DFT results

formula	symmetry	system	theory	remark	result	measured
Na2HgGeS4	I-4	-	DFT-r2SCAN	-	bulk modulus B 33 GPa	-
K3Sr2Ca2Bi3F20	Cmm2	-	DFT-HSE06	-	computed smallest direct band-gap energy Eg,dir 6.26 eV	-
monoclinic AgAu2Sc2InO6(1 0 -3) slab	C2/m	-	DFT-r2SCAN	-	surface energy γ 0.81 J m-2	-
triclinic Ag12Hg6PdGe5S24	P1	-	r2SCANh	-	formation energy from the elements -0.27 eV atom⁻¹	-
trigonal CaBePH	P3m1	-	DFT-HSE06	-	mean atomic volume 13.5 Å^3/atom	-
monoclinic Nd7ThRu8O24	Pm	-	DFT-r2SCAN	-	E_compound − E_competing phases 74 meV/atom; DOS(EF) 0.09 per eV per atom	-
monoclinic Al2Ge2O7(1 1 -2) slab	C2/c	-	DFT-r2SCAN	-	surface energy γ 1.41 J m-2	-
hexagonal RbF	P63/mmc	without spin polarization	DFT-r2SCAN	-	formation energy from the elements -2.86 eV atom⁻¹	RbF (Fm-3m): formation enthalpy = -558 kJ/mol (298 K, thermochemical tables)
Bi2W3O12	C2/c	-	DFT-HSE06	-	mean atomic volume 14.7 Å^3/atom	-
tetragonal CaHf4O9	I-4	-	DFT-r2SCAN	-	formation energy from the elements -3.69 eV atom⁻¹	-
trigonal U2CN2(01-11) slab	P-3m1	-	DFT-r2SCAN	-	workfunction 3.30 eV	-
monoclinic Hf2ON2(1 1 -1) slab	C2/c	-	DFT-r2SCAN	-	IP 4.56 eV	-
tetragonal ThAu2Al2(1 1 2) slab	P4/nmm	-	DFT-r2SCAN	-	Ead (intact NH3, r2SCAN) -1.22 eV	-
NiAl3Si2O10	Pca21	(001) surface	the study of adsorption in HSE06+D4 (starting from r2SCAN's structures)	on one of two sides that nearly tie	ΔE_ads of H (HSE06-D4) -2.06 eV	-
rhombohedral AgTaWO6	R3	-	DFT-HSE06	-	mean atomic volume 12.9 Å^3/atom	-
orthorhombic MnSiN2	Pna21	-	DFT-r2SCAN	-	maximum atomic magnetic moment μ_max 3.87 μB; volume magnetization μ0M 0.00 T; energy of the lowest non-ferromagnetic order relative to the ferromagnetic state -264 meV per magnetic atom	-
Tl3SbTeS2	Cm	-	r2SCAN+rVV10	-	mean atomic volume 30.1 Å^3/atom	-
cubic Cs16Ag7Bi8InBr48	Fm-3m	-	HSEsol	-	net magnetization 0.00 Bohr magnetons per atom	-
rhombohedral Sr3LaAl8	R3m	-	DFT-r2SCAN	-	mean atomic volume 23.1 Å^3/atom	-
tetragonal BaAc6Sb4Te2Se	I4/mmm	-	r2SCAN+rVV10	-	surface energy for the energetically favored orientation and termination 0.47 J m-2; work function ϕ of the energetically favoured termination of the easiest-to-form crystal face 1.51 eV	-
monoclinic CaLaCu4	C2/m	-	DFT-r2SCAN	-	computed bandgap 0.00 eV	-
tetragonal La2SmInSbAs2	P4/nmm	-	DFT-r2SCAN	-	mean atomic volume 29.7 Å^3/atom	-
hexagonal Co3NiIr2	P-62m	-	DFT-r2SCAN	-	bulk modulus B 264 GPa	-
monoclinic ordered OsAsTe0.5Se0.5(0 1 0) slab	P21	-	r2SCAN+rVV10	may be polar	surface energy γ 1.55 J m-2	-
rhombohedral K4PbF6	R-3c	-	r2SCAN+rVV10	-	formation energy from the elements -2.80 eV atom⁻¹	-
tetragonal Y2Au2In	P4/mbm	neutral indium-site vacancy, at the In-rich extreme	DFT-r2SCAN	-	formation enthalpy 2.16 eV	-
skippenite (Bi2TeSe2)	R-3m	-	HSE06+D3	-	mean atomic volume 28.9 Å^3/atom	volume = 29.43 Å³/atom (diffraction)
tetragonal Mg4MnO4N	I4/mmm	-	r2SCAN+rVV10	-	maximum atomic magnetic moment μ_max 3.41 μB; volume magnetization μ0M 0.00 T; magnitude of the spin polarisation of the Fermi-level density of states 0.00 %; energy of the lowest non-ferromagnetic order relative to the ferromagnetic state -124 meV per magnetic atom	-
trigonal HoTe3	P-3m1	-	r2SCAN+D4	-	theoretical density 6.70 g/cm^3	-
ScSbO2	R-3m	-	DFT-r2SCAN	-	net magnetization 0.00 Bohr magnetons per atom	-
monoclinic CuAl3O6	Cm	-	r2SCAN+U	-	maximum atomic magnetic moment μ_max 1.05 μB; volume magnetization μ0M 0.00 T; energy of the lowest non-ferromagnetic order relative to the ferromagnetic state -3 meV per magnetic atom	-
monoclinic ordered Hg1.5Cd0.5In1.5Ga1.5Sn2P7	C2	-	DD-r2SCANH with spin-orbit coupling	-	computed bandgap 1.17 eV	-